crystal & space group & case & theory & theoretical maximum gap around the Fermi energy [eV] & theoretical HOMO-LUMO gap [eV] & experimental value \\
\hline
RbPtO6I & P312 & neutral Pt interstitial, 27-atom cell & hybrid DFT (HSE06) & 1.595 & 1.595 & - \\
Sb2S2Se & R3m & As substituting for Se, 1 in 7 & r²SCAN+D3(BJ) & 0.437 & 0.000 & Sb2S2Se (alloy, Pnma): band gap = 1.42 eV (film, optical transmission) \\
monoclinic InO4Ta & No. 12 & - & RS-DDH & 5.980 & 5.980 & - \\
orthorhombic CaCuS2ScTe & No. 63 & V(Sc) (q = 0), 36-atom host supercell & DFT (r2SCAN) & 0.680 & 0.000 & - \\